DFT results

| crystal | space group | system | theory | remark | result | lab value |
|---|---|---|---|---|---|---|
| plumbous bromide | - | two-dimensional crystal | PBE | - | maximum zone-centre phonon frequency ω_max of the modelled cell 133.5 1/cm | - |
| Mo2Re | Fmmm | (100) surface, 4.7 Å film | PET-OMAD-S (machine-learned potential) | - | γ_surf 3.63 J/m^2 | - |
| (11-20) CdHgBeTe3 surface | P3m1 | 6.7 Å film | PBE | - | ionization potential (IP) 5.25 eV | - |
| (001) MoAl12 surface | Im-3 | 3.8 Å film | r2SCAN | - | density of states within about 0.2 eV of the Fermi energy 0.629 states/eV per atom | - |
| (11-20) HgGeSb2 surface | R3m | 9.0 Å film | PBE | doubtful: it includes the strain energy of another functional's geometry | γ_surf 0.22 J/m^2 | - |
| AuCu3Sn4 | P-3m1 | (10-10) surface, 3.7 Å film | PBE | - | mean nearest-neighbor separation 2.612 Å; slab thickness between the outermost nuclei 2.127 Å; closest atom–atom distance 2.558 Å | - |
| BaTiS2O | P4/mmm | - | PBEsol | - | volume per atom 18.6 Å^3/atom | - |
| rock salt indium monophosphide | Fm-3m | - | rev-vdW-DF2 | - | volume per atom 21.4 Å^3/atom | InP (F-43m): volume 25.27 Å³/atom (diffraction) |
| (0001) quartz-type germanium(IV) oxide surface | - | 19.0 Å film | PBE+rVV10L | - | ionization potential (IP) 8.35 eV | - |
| rhombohedral germanium(II) telluride | - | Sb substituting for Te, under +1% of biaxial strain in the (0001) plane, 1 in 16 | PBEsol | - | calculated width of the largest electronic gap close to E_F 0.252 eV; calculated energy gap between occupied and unoccupied states 0.000 eV | undoped GeTe (R3m): optical gap 0.5 eV |
| zinc blende copper monochloride | - | Br substituting for Cl, 1 in 16 | PBE | - | unit cell dimension a 5.443 Å; mean dopant-site bond length (CN = 4) 2.468 Å; per-atom volume change ΔV/V_0 1.005 % | - |
| indium mononitride | F-43m | neutral In-site vacancy, 32-atom cell, N-rich | PBEsol | - | formation energy 6.48 eV | - |
| Li2RhGa | F-43m | Pd substituting for Rh, 1 in 8 | r2SCAN | - | density of states within about 0.4 eV of the Fermi energy 0.326 states/eV per atom | - |
| HfTiN2 | P4/mmm | - | LDA | - | volume per atom 10.2 Å^3/atom | - |
| MnO | R-3m | neutral Li interstitial, 28-atom cell | PBE | - | maximum local spin moment 4.296 μB | - |
| CuAlCr4S8 | I-4m2 | neutral Cu-on-S antisite (next to 1 Al and 3 Cr), 28-atom cell | PBE | doubtful: the moment doesn't fit the electron count, so bands are partly filled on this k-mesh | cell spin magnetic moment 23.44 μB; maximum local spin moment 2.669 μB | - |